First-principles data

orthorhombic tantalum pentoxide (Ta2O5) [Cmmm] ([001] axis strained by +3%, remaining dimensions unchanged) was studied in HSE06@PBE, where its calculated E_gap equals 3.8 eV. Experiment gives unstrained Ta2O5 (Amm2) a band gap of 4.0 eV (powder, diffuse reflectance).